We ran vdW-DF on monoclinic Mg2Zn2Se3Te (space group C2) (at the lattice parameters of Cd2Zn2Se3Te) and found that its calculated smallest direct gap is 1.484 eV.

When CdSiP2 (space group I-42d) (+1.5% uniaxial strain along [100], other dimensions held) is calculated with hybrid DFT (HSE06), the calculated smallest direct gap is 2.008 eV, the strain energy is 1.898 meV/atom and the axial stress under uniaxial loading (tensile positive) is 1.896 GPa. In the lab, unstrained CdSiP2 (chalcopyrite, I-42d) shows a smallest direct gap of 2.75 eV (300 K, electroreflectance).

We ran MVS on tetragonal Cu2GaBS4 (space group I-42m) and found that its calculated smallest direct gap is 1.434 eV.

When triclinic BaAu2SiTe3Se (space group P1) (uniaxial [100] strain of +1.6%) is calculated with DD-r2SCANH, the calculated smallest direct gap is 1.758 eV.

We ran DFT (r2SCAN) on rhombohedral Rb2BrI (space group R-3m) and found that its calculated smallest direct gap is 4.356 eV.

When rhombohedral Al2AsSb (space group R3m) (uniaxial [0001] strain of +1%) is calculated with TPSSh, the calculated smallest direct gap is 1.160 eV.

When TlK2InCl4 (space group P2/m) is calculated with DFT (r2SCAN), the calculated smallest direct gap is 3.481 eV.

When monoclinic BeZn3Se4 (space group Pm) (biaxial ε∥ = +1.6%, (010) plane) is calculated with MGGAC, the calculated smallest direct gap is 3.018 eV.

We ran hybrid DFT (HSE06) on tetragonal GeSi7 (space group P-4m2) and found that its calculated smallest direct gap is 1.260 eV.

When Cs4SiCN4 (space group C2/m) is calculated with DFT (r2SCAN), the calculated smallest direct gap is 1.575 eV.

We ran hybrid DFT (HSE06) on rhombohedral MgZnO2 (space group R3m) (uniaxial [11-20] strain of -1.5%) and found that its calculated smallest direct gap is 3.359 eV. Measurements on MgZnO2 (alloy, P63mc) find a band gap of 4.5 eV (film).

We ran LDA (VWN) on rhombohedral Sc2CS (space group R3m) (under biaxial strain of +2% in the (0001) plane, other dimensions fixed) (remark: doubtful: the gap is so narrow that the bands may be crossed or inverted) and found that its calculated smallest direct gap is 0.585 eV.